Calculated properties

According to r2SCAN+rVV10, the (010) Cd₄TeSe₃ surface (#25) has a surface energy σ of 0.43 J/m². At the DD-RSH-CAM with spin-orbit coupling level, wurtzite-stannite Cu₂ZnGeS₄ (#31) shows a computed smallest vertical gap relative to the band gap E_g, both from DD-RSH-CAM of 0.00 eV. According to r2SCAN+U+rVV10, Ba₂TiOF₆ (#9) has a density of 4.53 g/cm^3 and an energy above the convex hull of competing phases of 96 meV per atom. At the r2SCAN+rVV10 level, the palladium telluride Pd₃Te₈ (#148) shows an average volume per atom of 25.2 A^3/atom. At the r2SCAN level, the Ca-Ni-In compound Ca₂Ni₄In₃ (#64) shows a density of 6.68 g/cm^3, an energy above the convex hull of competing phases of 83 meV per atom, an E_coh per atom of 3.58 eV atom⁻¹ and a total density of states (TDOS) at E_F of 0.62 per eV per atom. According to r2SCAN, MgGa2GeN4 (I-4) has a total magnetic moment per atom of 0.00 μB/atom. At the r2SCAN level, the (0001) face of potassium zinc antimonide KZnSb (#194) shows a surface energy σ of 0.40 J/m². At the derived from AMSET without the carriers' screening of phonons (r2SCAN's bands fitted to HSE06's, with spin-orbit coupling), and from the phonons' Boltzmann equation (r2SCAN) level, MgCdGe2As4 (I-4) (temperature: 300) shows a figure of merit zT at 900 K and optimal electron doping, with κ_l scaled from its 300 K value of 0.369. According to HSE06, La2ZnMnO6 (R-3) has a computed VBM–CBM gap of 3.62 eV. According to Meep, on r2SCAN with the gap of HSE06, the calcium copper oxide Ca₂CuO₃ (#71) has a dense L/S contrast of the mask of 100 % and a mask ΔBF between two pitches of 13.7 nm. At the r2SCAN level, the sodium yttrium iridium oxide NaYIrO₄ (#14) (remark: the magnetic order is undecided) shows a total magnetic moment per atom of 0.14 μB/atom. When AgAlS2 (I-42d) is measured, the volume is 20.80 Å³/atom (diffraction). According to HSE06+D3, chalcopyrite AgAlS₂ has an average volume per atom of 20.5 A^3/atom. At the r2SCAN level, CaZrAs2 (R-3m) shows an elastic shear modulus of 52 GPa and an E-modulus of 127 GPa. According to DD-r2SCANH with spin-orbit coupling, the yttrium indium oxide YInO₃ (#185) has a difference between the lowest direct and fundamental band gaps (E_dir − E_g) in DD-r2SCANH of 0.29 eV. At the HSEsol level, the magnesium cadmium sulfide MgCdS₂ (#122) shows a total magnetic moment per atom of 0.00 μB/atom. According to HSE06, the sodium zinc gallium telluride NaZn₂GaTe₄ (#121) has a HSE06 birefringence at 248 nm of 0.197 and a HSE06 refractive index at 248 nm of 2.83.